{"formula": "simple cubic Sb", "measured": "volume = 31.55 Å³/atom (diffraction)", "xc": "revPBE+D3", "volume [Å³/atom]": 29.4}
{"formula": "CaPbTi2O6", "sg": "P4/mmm", "xc": "PBE", "remark": "doubtful", "hole mass (harmonic mean over directions) [m_e]": 1.438}
{"formula": "SnCuO2", "sg": "#99", "xc": "PBE+D3(BJ)", "volume [Å³/atom]": 15.6}
{"formula": "CuCd", "sg": "#221", "xc": "PET-OMat-S (machine-learned potential)", "remark": "without LO-TO splitting", "highest zone-center phonon [cm-1]": 154}
{"formula": "Pb8S7Se", "sg": "#10", "xc": "r²SCAN", "volume [Å³/atom]": 27.0}
{"formula": "Mg2HgZn2Te5", "sg": "#160", "case": "R3m site ordering, fraction of unlike pairs = 25%", "xc": "PBE", "density [g/cm³]": 5.129, "mean distance to the nearest neighbour [Å]": 2.739}
{"formula": "ZrSn3Se8", "sg": "#164", "case": "+1.5% equibiaxial strain in (0001)", "xc": "LDA", "volume [Å³/atom]": 24.8}
{"formula": "PbAl2TiO6", "sg": "#164", "xc": "SevenNet-l3i5 (machine-learned potential)", "lowest optical phonon at the zone centre (negative if imaginary) [cm⁻¹]": 56.43}
{"formula": "C49 HfSi2", "sg": "#63", "measured": "band gap = 0 eV (metallic, no gap)", "xc": "r²SCAN", "computed band gap [eV]": 0.00}
{"formula": "PbSi3C4", "sg": "#156", "xc": "PBE", "remark": "doubtful", "mean electronic relative permittivity": 8.863}
{"formula": "WMoO6", "sg": "#74", "xc": "r²SCAN", "remark": "doubtful", "electron effective mass [m_e]": 0.26}
{"formula": "Pb2FeTaO6", "sg": "#123", "case": "+1.6% equibiaxial strain in (001)", "xc": "PBEsol", "remark": "not the ground state", "strain normal to the (001) plane [%]": -1.931}
{"formula": "Ti5S8", "sg": "C2/m", "case": "+2.4% biaxial strain in the (001) plane", "xc": "r²SCAN", "density of states within about 0.4 eV of the Fermi level [states/eV per atom]": 0.577, "energy relative to the unstrained cell [meV/atom]": 9.177, "mean in-plane stress, positive in tension [GPa]": 3.486}
{"formula": "HgZn3S3Se", "sg": "#156", "xc": "PBE", "bulk modulus [GPa]": 60}
{"formula": "WSeTe", "case": "ultrathin sheet", "xc": "HSE06@PBE", "remark": "doubtful", "electron affinity [eV]": 3.53}
{"formula": "TiGeSi", "sg": "F222", "case": "-1% uniaxial strain along [001]", "xc": "PBE", "volume [Å³/atom]": 15.1}